{"compound": "SrIn2O4", "space_group": "Pnma", "system": "on the r2SCAN structure", "method": "B3LYP", "calculated E_g (direct) [eV]": 3.85, "measured": "band gap 3.6 eV (tunnel structure)"}
{"compound": "spinel FeCr2O4", "method": "HSE06+D3", "remark": "D3 may have made this false", "calculated E_g (direct) [eV]": 3.02, "measured": "FeCr2O4 (Fddd): band gap 2.5 eV (single crystal, 10 K, optical conductivity onset from reflectivity)"}
{"compound": "NdGaO3", "space_group": "Pnma", "method": "optB86b-vdW", "remark": "4f levels left out", "calculated E_g (direct) [eV]": 3.80, "measured": "smallest direct gap 6.29 eV (generalized ellipsometry)"}
{"compound": "chalcopyrite CuInS2", "space_group": "I-42d", "method": "B3LYP", "calculated E_g (direct) [eV]": 1.41, "measured": "band gap 1.54 eV (chalcopyrite)"}